Computed values

formula  space group  case  expt.  theory  remark  result
hexagonal BaO6WZr  P6322  -  -  HSE06  -  calculated direct gap Eg^dir 4.86 eV
trigonal As2Li2Pa  P-3m1  -  -  r²SCAN  the magnetic order is undecided  total magnetic moment per atom 0.00 Bohr magnetons per atom
monoclinic GeLi2O6Te  C2  -  GeLi2O6Te (R3): band gap 4.65 eV (powder, diffuse reflectance)  r²SCAN  -  calculated direct gap Eg^dir 4.01 eV
rhombohedral CsFI  R-3m  -  -  r2SCAN+rVV10  -  average volume per atom 39.2 Å^3/atom
hexagonal Sb3Ti3ZnZr2  P63/mcm  -  -  PBE  -  calculated band gap 0.00 eV
rhombohedral N2NdSm  R-3m  -  -  r2SCAN+rVV10  -  average volume per atom 16.6 Å^3/atom
hexagonal KPZn  P63/mmc  -  -  evGW0 from PBE  -  lowest direct quasiparticle bandgap at the evGW₀ level 1.96 eV
trigonal Mn2O6Th  P-31m  -  -  r²SCAN  -  maximum magnetic moment on an individual atom 2.47 μB; μ_0M_s 0.00 T; energy of the lowest non-ferromagnetic order relative to the ferromagnetic state -19 meV per magnetic atom
monoclinic MnO4Pd  P21/c  -  -  r2SCAN+U+rVV10  -  total magnetic moment per atom 0.00 Bohr magnetons per atom
triclinic AlI6Sb  P-1  -  -  PBE  -  total magnetic moment per atom 0.00 Bohr magnetons per atom
tetragonal CdSe4Tl2Zr  I-42m  -  -  r2SCAN+rVV10  -  calculated band gap 1.54 eV
monoclinic O5SiSnSr  C2/c  -  -  r²SCAN  -  ΔHf -2.74 eV per atom
orthorhombic AuGaSe2  Ibam  orbitals: Au Ga Se  -  r2SCAN+rVV10  -  exfoliation energy 22.6 meV/Å^2; monolayer VBM Au(s) fraction 19 %; Au d-projected weight of the highest occupied states in a free-standing layer 52 %; monolayer VBM Ga(s) fraction 0.0 %; Ga p contribution to the monolayer valence band maximum 0.0 %; monolayer VBM Se(s) fraction 0.0 %
Bi2InGaO6  Pm  -  -  r2SCAN+rVV10  -  ΔHf -1.64 eV per atom
hexagonal ordered RbNiBr1.5Cl1.5  P63/mmc  -  -  r2SCAN+rVV10  -  density 4.09 g/cm^3; energy above the convex hull of competing phases 29 meV atom⁻¹; cohesive energy Ec 3.39 eV per atom
cubic NbTc  Pm-3m  -  -  the RPA on formation and cohesion (on PBEsol's orbitals)  -  formation energy in the random phase approximation -0.39 eV per atom